Calculations on K3Na2AuO2Te (P-4m2) (biaxial ε∥ = +1%, (001) plane) with HSE06 yield a volume per atom of 27.4 Å3/atom. With PBEsol, we obtain for LiTaRhTl (F-43m) a volume per atom of 15.8 Å3/atom. With SevenNet-0 (machine-learned potential), we obtain for V4CdO10 (Amm2) a volume per atom of 15.6 Å3/atom. Experiment gives LaAlO3 (Pm-3m) a volume of 11.08 Å³/atom (diffraction). Calculations on cubic perovskite LaAlO3 with BLYP yield a volume per atom of 11.5 Å3/atom. With r²SCAN, we obtain for Ni4Au2CuAgPb8 (C2/m) (pressure: 3 GPa) a volume per atom of 20.5 Å3/atom. With MACE-MPA-0 (machine-learned potential), we obtain for In4Ga2AlAs7 (C2) (biaxial ε∥ = -0.8%, (001) plane) a volume per atom of 26.8 Å3/atom. Calculations on HfZrZn2Ga4 (I4/mmm) with PET-OMat-S (machine-learned potential) yield a volume per atom of 16.8 Å3/atom. Calculations on Hg3Zn3Se5Te (P3m1) with SevenNet-0 (machine-learned potential) yield a volume per atom of 28.2 Å3/atom. Experiment gives UNBr (P4/nmm) a volume of 20.61 Å³/atom (diffraction). With HSE06+D3(BJ), we obtain for UNBr (P4/nmm) a volume per atom of 19.8 Å3/atom. Calculations on Re3Pt12Co (P4/mmm) with r²SCAN yield a volume per atom of 15.0 Å3/atom. With PBEsol, we obtain for CdSnAs2 (Fdd2) a volume per atom of 28.0 Å3/atom. With HSE06, we obtain for Ga4Al3SbAs6 (R3m) a volume per atom of 23.8 Å3/atom.